Calculated properties

[GGA-PBEsol] FeNi4Zn3 [P4/mmm]: formation energy = -0.20 eV per atom
[OFR2] CuAu [No. 221] (remark: doubtful: it includes the strain energy of another functional's geometry): formation energy = -0.04 eV per atom; vs experimental value: CuAu (P4/mmm): formation enthalpy = -18 kJ/mol, or -0.093 eV/atom (320 K)
[r2SCAN meta-GGA] Nb6CP2 [No. 12]: formation energy = -0.82 eV per atom
[r2SCAN meta-GGA] PdLaSiGe [No. 38]: formation energy = -0.89 eV per atom
[BEEF-vdW] RuCoNi2 [P-6m2] (remark: doubtful: it includes the strain energy of another functional's geometry): formation energy = 0.15 eV per atom
[DFT-LDA] ZnHgSe2 [No. 122] (remark: doubtful: it includes the strain energy of another functional's geometry): formation energy = -0.43 eV per atom
[r2SCAN meta-GGA] Ni3Pd2Co3 [No. 160]: formation energy = 0.07 eV per atom
[GGA-PBEsol] Bi3Se3O [No. 176]: formation energy = -0.50 eV per atom
[PET-OMAD-S (machine-learned potential)] AuPtCu7 [No. 44]: formation energy = -0.06 eV per atom
[GGA-PBEsol] ZnCdTe2 [No. 26]: formation energy = -0.38 eV per atom
[r²SCAN+SOC] In2Zr3HfMg2 [No. 69] (remark: doubtful: it includes the strain energy of another functional's geometry): formation energy = -0.21 eV per atom
[SevenNet-l3i5 (machine-learned potential)] PtPd5GeSi2 [Amm2]: formation energy = -0.63 eV per atom
[r2SCAN meta-GGA] Pt4HfS4Se6 [No. 12] (remark: doubtful: it includes the strain energy of another functional's geometry): formation energy = -0.70 eV per atom
[PET-OMat-S (machine-learned potential)] In3CdGa2Zr10 [No. 42]: formation energy = -0.32 eV per atom
[r²SCAN+rVV10] NiY2F8 [No. 12]: formation energy = -3.87 eV per atom
[PET-OMat-S (machine-learned potential)] MoMn3V4 [No. 229]: formation energy = -0.22 eV per atom
[HSE06 hybrid DFT] Ni7Ca3Si2 [No. 166] (remark: doubtful: it includes the strain energy of another functional's geometry): formation energy = -0.35 eV per atom
[r²SCAN+D3(BJ)] AgAu5 [No. 65]: formation energy = -0.04 eV per atom
[r²SCAN+rVV10] Lu2C3N6 [No. 155] (remark: doubtful: it includes the strain energy of another functional's geometry): formation energy = -0.94 eV per atom
[r²SCAN+D3(BJ)] Al2Mg2Se3Te2 [No. 164]: formation energy = -1.05 eV per atom
[HSE06 hybrid DFT] Pb4Mg4TeS3Se4 [No. 1]: formation energy = -0.92 eV per atom
[WC] scandium vanadate [No. 63] (remark: doubtful: it includes the strain energy of another functional's geometry): formation energy = -2.90 eV per atom
[vdW-DF2] RuTa2 [No. 139] (remark: doubtful: it includes the strain energy of another functional's geometry): formation energy = -0.22 eV per atom
[PET-OMat-S (machine-learned potential)] InTlNi6Y4Ge8 [No. 121]: formation energy = -0.53 eV per atom